Simulation summary

Formula; Symmetry; System; Theory; Remark; Result; expt.
WMoS2Se2; Cm; sheet, 2 layers; r2SCAN; -; calculated smallest direct gap 1.585 eV; WMoS2Se2 (alloy, P63/mmc): optical gap 1.74 eV (nanostructure, UV-Vis absorbance)
Ga5P2As3; Imm2; (100) slab, 7.9 Å thick layer; PBEsol; -; surface energy 0.76 J/m²; -
Cs2TiCl4Br2; Imm2; (110) slab, 18.0 Å thick layer; revTPSS; -; electron affinity 4.29 eV; -
PdSeS; Pca21; -; PBE; doubtful: it includes the strain energy of another functional's geometry; energy of formation -0.24 eV per atom; -
hcp Co; P63/mmc; (0001) surface, 18.1 Å film; LDA; -; work function 5.02 eV; work function 5.1 eV (hcp, (0001) face, 300 K, photoemission)
In2AlAsSb2; P3m1; Pb incorporated on the In sublattice (Pb(In)) (next to 1 As and 3 Sb), at a (0001) biaxial strain of +2% (ordered structure's axes), site fraction 1/8; r2SCAN; doubtful: it includes the strain energy of another functional's geometry; substitution energy 1.14 eV; -
Sn2SSe3; Pm; ultrathin sheet, 1 ML; LDA; doubtful; ionization potential 6.28 eV; -
rh-indium(III) oxide; -; -; LDA; -; volume 12.6 Å³ per atom; volume 12.61 Å³/atom (diffraction)
TaWS2Te2; Cm; -; vdW-DF-cx; -; volume 21.6 Å³ per atom; -
Pd; Fm-3m; (001) surface, 5.8 Å film; PBE; -; work function 5.11 eV; Pd (fcc, Fm-3m): work function 4.97 eV (photoelectric)
NbMoS4; Cm; Te incorporated on the S sublattice (Te(S)) (site 3 of 4), 1 of 24 replaced; r²SCAN+rVV10; doubtful: it includes the strain energy of another functional's geometry; substitution energy 1.16 eV; -
orthorhombic SrCuO2; -; (001) slab, 6.0 Å thick layer; PBE; -; density of states within about 0.2 eV of the Fermi level 0.728 states/eV per atom; -
zircon-type lutetium orthovanadate; I41/amd; (110) slab, 10.0 Å thick layer; PBE; -; electron affinity 4.92 eV; -
MnNbAs2; P-3m1; (10-10) slab, 9.3 Å thick layer; PBEsol; -; work function 4.71 eV; -
CuGaI4; C2/m; ultrathin sheet, 3 monolayers; PBE+D3(BJ); -; "mean distance to the nearest neighbour 2.771 Å; height between the outermost atoms 16.83 Å; mean spacing of the layers 6.658 Å"; -
InBAl2SbP3; Pmm2; -; PBEsol; -; energy of mixing from InBAl2Sb4 and InBAl2P4 in the Pmm2 structure -10.33 meV/atom; -
3R-molybdenum ditelluride; -; Fe incorporated on the Mo sublattice (Fe(Mo)), Fe doping level: 14.3%; LDA; doubtful: the moment doesn't fit the electron count, so bands are partly filled on this k-mesh; "net spin moment of the cell 1.803 μB; largest spin moment on one atom 1.546 μB"; -
rhombohedral GeSe; R3m; sheet, 5 layers; rVV10; -; calculated band gap 0.00 eV; GeSe (Pnma): band gap 1.26 eV (nanostructure, 4 layers, diffuse reflectance)
ScInN2; R-3m; neutral In-on-Sc antisite defect (In(Sc)), in-plane biaxial strain of +1.6%, (0001) orientation (pseudocubic {111}), 28-atom simulation cell; PBEsol; -; "mean outward shift of the defect site's first shell of neighbours 0.045 Å; largest shift of a host atom 0.051 Å"; -
CaMgSi; Pnma; (001) surface, 8.2 Å film; HSE06; -; ionization potential 2.76 eV; -
Si7Ge; P-43m; -; GFN1-xTB (tight binding); -; "transverse speed of sound in a polycrystal 4.221 km/s; elastic Debye temperature 496.9 K"; -
PbBr2; P63mc; sheet, 2 layers; LDA; -; ionization potential 7.19 eV; -
CaAlAs; P3m1; -; PET-MAD-S 1.6 (machine-learned potential); without LO-TO splitting; top optical phonon 303 cm⁻¹; -
V2N3; P-3m1; Mo incorporated on the vanadium sublattice (Mo(V)), 1 of 14 replaced; PBEsol; -; substitution energy 1.16 eV; -